Computed values

compound, space group, case, theory, result, measured
zirconium germanide Zr₅Ge₃, P6₃/mcm, -, DFT (LDA), net spin moment 0.00 μB per atom, -
europium titanate, Pm-3m, -, r2SCAN+D3, bulk modulus 200 GPa, "bulk modulus = 180.9 GPa (cubic perovskite, powder, 300 K, high-pressure x-ray diffraction)"
alpha-BaZn₂As₂, -, at the r2SCAN geometry, DD-r2SCANH with spin-orbit coupling, theoretical minimum vertical gap between the valence and conduction bands 0.80 eV, -
η-TiNi₃, -, -, revPBE+D3, ΔH_f -0.53 eV atom⁻¹, "formation enthalpy = -33.5 kcal/mol (hexagonal, 298 K)"
CsBiGeS₄, P2₁/c, -, vdW-DF2, atomic volume 32.2 Å³/atom, "volume = 28.72 Å³/atom (153 K, diffraction)"
ErBiW2O9, Pnma, -, SCAN, a 31.710 Å; unit-cell parameter b 5.603 Å; unit-cell parameter c 3.940 Å, "a = 32.112, b = 5.64, c = 3.958 Å (293 K, diffraction, on the paper's own axes)"
Co2B, I4/mcm, -, "PET-OMATPES (a learned potential that was trained on r2SCAN), at its own relaxed structure and not DFT's", atomic volume 8.6 Å³/atom, volume = 8.85 Å³/atom (diffraction)
RbCoF3, Pm-3m, -, DFT-PBEsol, Co spin moment 2.46 μ_B, "RbCoF3 (phase not stated): ordered moment = 3 μB (for Co, 4.2 K)"
Ca-Zn compound CaZn₂, Imma, -, r2SCANh, C33 74.6 GPa; C44 23.7 GPa; C66 19.2 GPa, -
orthorhombic YF3, Pnma, -, "BEEF-vdW, with its ensemble's spread", ΔH_f -4.26 eV atom⁻¹, formation enthalpy = -1718.8 kJ/mol (298 K)
double perovskite tricalcium tungstate, -, -, PBE+U, atomic volume 13.2 Å³/atom, volume = 12.91 Å³/atom (diffraction)
B2 thallium chloride, -, -, B3LYP, atomic volume 31.4 Å³/atom, volume = 29.68 Å³/atom (diffraction)
SeCl4, C2/c, -, r2SCAN+rVV10, a 16.237 Å; unit-cell parameter b 9.946 Å; unit-cell parameter c 14.594 Å; lattice parameter β 116.78 degrees, -
α-yttrium, -, -, rVV10, C33 83.2 GPa; C44 25.1 GPa; C66 28.6 GPa, "C33 = 77 GPa, C44 = 25.13 GPa (α, hcp, single crystal, 300 K, adiabatic), C66 = 24.7 GPa"
C15 ZrCr2, Fd-3m, -, optB86b-vdW, a 7.086 Å, a = 7.207 Å (C15)
orthorhombic lanthanum ferrite, Pnma, -, optB88-vdW, theoretical energy gap 0.00 eV, -